Calculated properties

ZnHgCdS3 (Pmm2, no. 25) by r2SCAN => lattice constant a 4.022 Å, lattice constant b 12.15 Å, lattice constant c 5.759 Å, density 5.600 g/cm³, mean distance to the nearest neighbour 2.408 Å
Cs2TeCl4I2 (I4/mmm), at 4.5 GPa by r2SCAN => lattice constant a 7.546 Å, lattice constant c 9.782 Å, density 4.705 g/cm³, mean distance to the nearest neighbour 2.846 Å, shortest distance from I to its first shell of neighbours 2.868 Å, longest distance from I to its first shell of neighbours 2.868 Å
In2AlN3 (I-4m2), +1.5% biaxial strain in the (001) plane by r2SCAN => lattice constant a 3.421 Å, lattice constant c 14.18 Å, density 5.974 g/cm³, mean distance to the nearest neighbour 2.047 Å, shortest distance from N to its first shell of neighbours 1.944 Å, longest distance from N to its first shell of neighbours 2.160 Å
AlGa4BN6 (R3, no. 146) by HSE06 => lattice constant a 5.313 Å, lattice constant c 14.93 Å, density 5.472 g/cm³, mean distance to the nearest neighbour 1.778 Å, shortest distance from Ga to its first shell of neighbours 1.876 Å, longest distance from Ga to its first shell of neighbours 1.985 Å
KGeF3 (P21/m) by r2SCAN => lattice constant a 4.607 Å, lattice constant b 5.559 Å, density 3.045 g/cm³, mean distance to the nearest neighbour 2.012 Å, β of the conventional cell 96.96 °, mean distance from K to its 8 nearest neighbours 2.794 Å
ordered Sc0.25In0.5Al0.25N (R3m, no. 160) by PBEsol => lattice constant a 3.159 Å, lattice constant c 30.88 Å, density 6.675 g/cm³, mean distance to the nearest neighbour 2.208 Å, shortest distance from Sc to its first shell of neighbours 2.214 Å, longest distance from Sc to its first shell of neighbours 2.228 Å
Pb2CdSnS4 (Pmm2) by r2SCAN => lattice constant a 4.074 Å, lattice constant b 5.854 Å, lattice constant c 8.232 Å, density 6.545 g/cm³, mean distance to the nearest neighbour 2.822 Å
AlAgPdHf (F-43m, no. 216) by r2SCAN => lattice constant a 6.466 Å, density 10.31 g/cm³, mean distance to the nearest neighbour 2.800 Å
GaNaRb2I4 (P2/m, no. 10) by r2SCAN => lattice constant a 8.510 Å, lattice constant b 4.896 Å, lattice constant c 8.615 Å, density 3.776 g/cm³, mean distance to the nearest neighbour 3.406 Å, β of the conventional cell 109.1 °
MgB2GeN4 (I-42m, no. 121), at 16 GPa by r2SCAN => lattice constant a 3.929 Å, lattice constant c 8.285 Å, density 4.534 g/cm³, mean distance to the nearest neighbour 1.679 Å, shortest distance from B to its first shell of neighbours 1.617 Å, longest distance from B to its first shell of neighbours 1.617 Å
Co2Lu (I4_1/amd, no. 141) by PBEsol (remark: doubtful) => lattice constant a 4.916 Å, lattice constant c 6.942 Å, density 11.59 g/cm³, mean distance to the nearest neighbour 2.597 Å
AlYO3 (Imma, no. 74) by r2SCAN => lattice constant a 5.203 Å, lattice constant b 7.417 Å, lattice constant c 5.243 Å, density 5.380 g/cm³, mean distance to the nearest neighbour 1.956 Å; vs expt.: AlYO3 (orthorhombic, Pnma): density 5.35 g/cm³ (single crystal, undoped)
CaMg2CdO4 (Cmmm), -3% biaxial strain in the (001) plane by r2SCAN => lattice constant a 6.194 Å, lattice constant b 8.803 Å, lattice constant c 3.290 Å, density 4.908 g/cm³, mean distance to the nearest neighbour 2.200 Å, shortest distance from Mg to its first shell of neighbours 2.201 Å
L12 Ni3Ge by r2SCAN => lattice constant a 3.533 Å, density 9.368 g/cm³, mean distance to the nearest neighbour 2.498 Å, shortest distance from Ni to its first shell of neighbours 2.498 Å, longest distance from Ni to its first shell of neighbours 2.498 Å; vs expt.: a = 3.567 Å (Cu3Au type)
GaInZn3O6 (R3m, no. 160) by r2SCAN => lattice constant a 3.288 Å, lattice constant c 41.39 Å, density 6.127 g/cm³, mean distance to the nearest neighbour 1.971 Å
In2AlP2As (Cm) by HSE06 => lattice constant a 21.37 Å, lattice constant b 4.120 Å, lattice constant c 7.135 Å, density 4.411 g/cm³, mean distance to the nearest neighbour 2.465 Å, β of the conventional cell 109.4 °
ordered AlTlS0.5Se1.5 (P3m1, no. 156) by r2SCAN => lattice constant a 3.724 Å, lattice constant c 15.38 Å, density 6.579 g/cm³, mean distance to the nearest neighbour 2.722 Å, shortest distance from Se to its first shell of neighbours 2.565 Å, longest distance from Se to its first shell of neighbours 2.572 Å
V4NiPd (Cmmm), -3% biaxial strain in the (001) plane by r2SCAN => lattice constant a 3.848 Å, lattice constant b 11.71 Å, lattice constant c 3.410 Å, density 7.974 g/cm³, mean distance to the nearest neighbour 2.569 Å, shortest distance from V to its first shell of neighbours 2.567 Å
TiMoS4 (R3m), -0.8% uniaxial strain along [1-100] by r²SCAN+D3(BJ) => lattice constant a 3.227 Å, lattice constant c 36.25 Å, density 4.124 g/cm³, mean distance to the nearest neighbour 2.406 Å, shortest distance from Mo to its first shell of neighbours 2.409 Å, longest distance from Mo to its first shell of neighbours 2.418 Å
ordered Mg2.5Cd0.5Pt2Au (I4/mmm, no. 139), at 15 GPa by r2SCAN => lattice constant a 4.164 Å, lattice constant c 20.59 Å, density 13.10 g/cm³, mean distance to the nearest neighbour 2.664 Å, shortest distance from Pt to its first shell of neighbours 2.630 Å, longest distance from Pt to its first shell of neighbours 2.944 Å
CuIr2La2 (Immm, no. 71) by r2SCAN => lattice constant a 4.312 Å, lattice constant b 5.817 Å, lattice constant c 8.525 Å, density 11.27 g/cm³, mean distance to the nearest neighbour 2.743 Å
Bi2O2Te (I4/mmm, no. 139) by HSE06 => lattice constant a 3.967 Å, lattice constant c 12.76 Å, density 9.554 g/cm³, mean distance to the nearest neighbour 2.549 Å, mean distance from Te to its 22 nearest neighbours 3.734 Å; vs expt.: a = 3.98, c = 12.7 Å (tetragonal layered)
Pd7Co (I4/mmm, no. 139) by r2SCAN => lattice constant a 3.862 Å, lattice constant c 15.67 Å, density 11.43 g/cm³, mean distance to the nearest neighbour 2.712 Å
Sn3Ge3Se4Te2 (Cm) by PBEsol => lattice constant a 18.17 Å, lattice constant b 4.140 Å, lattice constant c 8.394 Å, density 6.159 g/cm³, mean distance to the nearest neighbour 2.768 Å, β of the conventional cell 102.0 °